Computed values

Compound  Symmetry  System  Functional  Volume [Å³ per atom]  experimental value
YCu3Se3  No. 148  -  DFT (r2SCAN)  19.8  -
MnAs2S4  No. 72  -  r2SCAN+rVV10  24.9  -
VP2O7  No. 2  -  DFT (PBE)  13.2  volume = 13.61 Å³/atom (293 K, diffraction)
NaReO4  I41/a  -  DFT (PBE)  15.0  -
CaRhP  I41md  -  DFT (r2SCAN)  19.0  -
LiCeMgHg  No. 129  -  DFT (r2SCAN)  24.3  -
HfAuAl  No. 186  treated as non-magnetic  DFT (r2SCAN)  18.4  -
CsSr3GeCl3  No. 221  -  DFT (r2SCAN)  33.1  -
Lu4C3  No. 220  -  DFT (r2SCAN)  15.6  -
Zn3H2Cl4  C222  -  DFT (r2SCAN)  21.9  -
NaCoO2  Pna21  -  r2SCAN+U  12.6  -
MoFe6Al  No. 123  -  DFT (r2SCAN)  12.4  -
Sc6NpO12  No. 148  -  DFT (r2SCAN)  11.8  -
Li2Ba2TeO6  No. 166  -  hybrid DFT (HSE06)  13.5  -
HfSnCl6  No. 163  -  r2SCAN+rVV10  27.1  -
TlScSe2  No. 166  -  hybrid DFT (HSE06)  26.2  -
BaSO4  No. 121  -  DFT (PBE)  17.2  BaSO4 (Pnma): volume = 14.45 Å³/atom (diffraction)
Mn5Ir3N  No. 123  -  DFT (r2SCAN)  12.7  -
Na2LiSb  No. 194  -  r2SCAN+rVV10  25.4  -
GeO2  No. 22  -  DFT (PBE)  26.0  GeO2 (P42/mnm): volume = 9.26 Å³/atom (diffraction)
RbBF4  No. 121  -  DFT (r2SCAN)  17.6  RbBF4 (Pnma): volume = 15.61 Å³/atom (diffraction)
CuHg2AsS4  No. 8  -  r2SCAN+rVV10  22.4  -
NaNi3GaO5  No. 10  -  DFT (r2SCAN)  9.6  -
BiCoAsO6  No. 149  -  r2SCAN+U  11.5  -
Ac2O2Se  P-3m1  -  DFT (r2SCAN)  23.1  -
AgBiOBr2  No. 11  -  DFT (PBEsol)  21.6  -
MgNi2O4  Fd-3m  -  DFT (r2SCAN)  9.9  -
Fe3Zn  No. 123  -  DFT (r2SCAN)  12.1  -
K2MnF4  I4/mmm  -  hybrid DFT (HSE06)  16.7  -
PrRe2Si2  No. 74  -  DFT (PBE)  18.4  -
SrBe2(PO4)2  No. 147  -  DFT (r2SCAN)  11.7  -
DyMg7  Cmcm  -  DFT (PBE)  24.0  -